## Co₂SbAsO₆ (Cmcm)
PBE+U results
magnetic moment: 0.00 μB per atom

## PbPd6Bi (P4/mmm), on the lattice of TiPd6Bi
PBEsol results
remark: doubtful: the k-mesh, or the interpolation on it, may be too coarse
D(E) averaged from about 0.2 eV below to about 0.2 eV above EF: 0.391 states/eV per atom

## K4WO5 (I4), +1% biaxial strain in the (110) plane
r2SCAN-L results
theoretical Eg: 3.36 eV

## Pu₂Au₂In (P4/mbm)
PET-OMat-S (machine-learned potential) results
remark: not the ground state
elastic stiffness constant C44: 36.86 GPa
Poisson's ratio (Voigt–Reuss–Hill average): 0.356
longitudinal wave velocity of the polycrystalline aggregate: 2.702 km s⁻¹
speed of sound (shear waves, polycrystal): 1.279 km s⁻¹
elastic-constant Debye temperature TD: 146.7 K

## Hf2Ti4NiSb (Pm)
HSE12s results
theoretical Eg: 0.00 eV

## Nb₂GeAs₃ (P-4m2)
r2SCAN+rVV10 results
mean atomic volume: 17.2 A^3/atom

## CdBe2HgSe4 (I-42m)
r²SCAN results
theoretical minimum direct band gap: 1.470 eV

## gamma titanium monoaluminide
LDA results
mean atomic volume: 15.3 A^3/atom

## KFeO₆I (P312), at 5 GPa
M08-SO results
magnetic moment: 0.22 μB per atom

## Nb3Mo2Ru (Cmmm)
r²SCAN results
formation energy from the elements: -0.24 eV atom⁻¹

## Zr₄RhGa (P4/mcc)
N12 results
D(E) averaged from about 0.4 eV below to about 0.4 eV above EF: 1.258 states/eV per atom

## YNi2B2 (Fddd)
r²SCAN results
longest Y bond length in the first coordination shell: 3.556 angstrom

## Sc₂AgLi (Cmcm)
WC results
remark: doubtful: it includes the strain energy of another functional's geometry
formation energy from the elements: -0.07 eV atom⁻¹

## ilmenite-type calcium metastannate, -3% biaxial strain in the (0001) plane
GLLB-SC results
theoretical Eg: 6.36 eV
lab value: unstrained CaSnO3 (R-3): band gap 4.4 eV (powder, optical absorption)

## InAl2NAs2 (P3m1), on the lattice of InGa2NAs2
HSE06 results
theoretical Eg: 0.00 eV

## LaAu₂Cd₂ (I4/mmm)
MACE-MPA-0 (machine-learned potential) results
lowest zone-centre optic mode frequency (negative when imaginary): 43.03 1/cm